{"compound": "Mg2AsN3", "space_group": "No. 36", "method": "diffusion Monte Carlo on cohesion (with LDA's fixed nodes)", "DMC atomization energy per atom [eV/atom]": 4.12}
{"compound": "wurtzite magnesium selenide", "space_group": "No. 186", "method": "diffusion Monte Carlo on cohesion (with LDA's fixed nodes)", "DMC atomization energy per atom [eV/atom]": 3.60, "expt.": "MgSe (phase not stated): cohesive energy 662 kJ/mol (heats of formation)"}
{"compound": "melilite-type distrontium magnesium disilicate", "method": "diffusion Monte Carlo on cohesion (with LDA's fixed nodes)", "DMC atomization energy per atom [eV/atom]": 6.10}
{"compound": "Mg2TeSe", "space_group": "No. 160", "method": "diffusion Monte Carlo on cohesion (with LDA's fixed nodes)", "DMC atomization energy per atom [eV/atom]": 3.30}
{"compound": "Sr3Al2O6 (tristrontium aluminate)", "space_group": "No. 139", "method": "diffusion Monte Carlo on cohesion (with LDA's fixed nodes)", "DMC atomization energy per atom [eV/atom]": 5.839}
{"compound": "rock-salt BaO", "space_group": "Fm-3m", "method": "diffusion Monte Carlo on cohesion (with LDA's fixed nodes)", "DMC atomization energy per atom [eV/atom]": 5.03, "expt.": "cohesive energy 5.04 eV per atom (with the zero-point motion left in, extrapolated to 0 K, from enthalpies of formation and atomisation)"}
{"compound": "K2NaAlAs2", "space_group": "No. 72", "method": "diffusion Monte Carlo on cohesion (with LDA's fixed nodes)", "DMC atomization energy per atom [eV/atom]": 2.76}
{"compound": "AsSe2", "space_group": "No. 5", "method": "diffusion Monte Carlo on cohesion (with LDA's fixed nodes)", "DMC atomization energy per atom [eV/atom]": 2.80}
{"compound": "CaBeSi2Sb4", "space_group": "I-4", "method": "diffusion Monte Carlo on cohesion (with LDA's fixed nodes)", "DMC atomization energy per atom [eV/atom]": 3.10}
{"compound": "Mg3SiO4F2 norbergite", "method": "diffusion Monte Carlo on cohesion (with LDA's fixed nodes)", "DMC atomization energy per atom [eV/atom]": 5.61}
{"compound": "RbSc5S8", "space_group": "No. 12", "method": "diffusion Monte Carlo on cohesion (with LDA's fixed nodes)", "DMC atomization energy per atom [eV/atom]": 5.24}
{"compound": "hexagonal diyttrium dioxide sulfide", "space_group": "No. 164", "method": "diffusion Monte Carlo on cohesion (with LDA's fixed nodes)", "DMC atomization energy per atom [eV/atom]": 6.99}